DFT results

Measurements on AgBr (phase not stated) find a band gap of 2.68 eV (indirect, T up to about 10 K). PBE0 predicts that zincblende AgBr has a theoretical band gap of 2.99 eV. HSE06@PBE gives a 2D form of SnPtS₄ (#10) (1 layer thick) a theoretical band gap of 2.06 eV. When Zn0.75Mg0.25S (alloy, P63mc) is measured, the band gap is 3.95 eV (film, 300 K, optical transmission). DFT (PBEsol) gives the (100) surface of MgZn3S4 (Pmn21) (9.6 Å film) a theoretical band gap of 2.73 eV. HSE06@PBE gives BaCdPbO4 (I4mm) a theoretical band gap of 1.22 eV. DFT (PBEsol) gives a (100)-oriented surface of BaSrO₄ (#31) (5.1 Å thick layer) a theoretical band gap of 2.45 eV. GLLB-SC predicts that the (010) surface of Li3Al2GaO6 (C2/m) (4.3 Å film) has a theoretical band gap of 5.83 eV. DFT (PBEsol) gives AgBiCrMoO8 (I-4) a theoretical band gap of 1.25 eV. DFT (PBEsol) gives PbSi₃C₄ (#156) a theoretical band gap of 0.39 eV. Experiment gives MoSSe (Janus 1H monolayer, P3m1) an optical gap of 1.75 eV (monolayer, 77 K, photoluminescence). DFT (LDA) gives a sheet of MoSSe (P63mc) (3 layers) a theoretical band gap of 0.28 eV. optB88-vdW predicts that a (001)-oriented surface of NiSeS (#14) (11.4 Å thick layer) has a theoretical band gap of 0.00 eV. HSE06@PBE predicts that the (001) surface of Ruddlesden-Popper Ba2SnO4 (I4/mmm) (13.3 Å film) has a theoretical band gap of 3.94 eV. HSE06@PBE gives a (111)-oriented surface of antifluorite Rb₂S (4.5 Å thick layer) a theoretical band gap of 2.47 eV. DFT (LDA) gives a (100)-oriented surface of Co₃Pd (#44) (5.1 Å thick layer) a theoretical band gap of 0.00 eV. BLYP predicts that CoPt₂Ni (#47) has a theoretical band gap of 0.00 eV. hybrid DFT (HSE06) gives Sn₂SbCl (#166) (remark: doubtful: the step to a band edge, which was taken from another method's bands, may not hold here) a theoretical band gap of 0.00 eV. When bulk GaAs (phase not stated) is measured, the band gap is 1.42 eV (298 K, direct, high purity). PBE+D3 predicts that a (112̄0)-oriented surface of wurtzite GaAs (#186) (6.0 Å thick layer) has a theoretical band gap of 0.87 eV. DFT (PBE) gives a (110)-oriented surface of Sn₂GeSi (#12) (18.3 Å thick hydrogen-passivated film) a theoretical band gap of 0.30 eV. DFT (PBEsol) gives BSb (F-43m) a theoretical band gap of 0.65 eV. PBE+D3(BJ) predicts that Hf₂Se₃S₃ (#6) (remark: doubtful: the gap is so narrow that the bands may be crossed or inverted) has a theoretical band gap of 0.12 eV. DFT (PBE) gives K₂NaCl₃ (#139) a theoretical band gap of 4.84 eV. r²SCAN+SOC gives a (101̄0)-oriented surface of Hf₂CN (#164) (8.2 Å thick layer) a theoretical band gap of 0.00 eV. HSE06+D3(BJ) gives antiperovskite Ca₃NSb a theoretical band gap of 1.08 eV. LAK gives Ta3Zr3Sn2 (Pmm2) a theoretical band gap of 0.00 eV. SCAN predicts that a (112̄0)-oriented surface of Al₂GaP₂As (#156) (7.8 Å thick layer) has a theoretical band gap of 1.47 eV.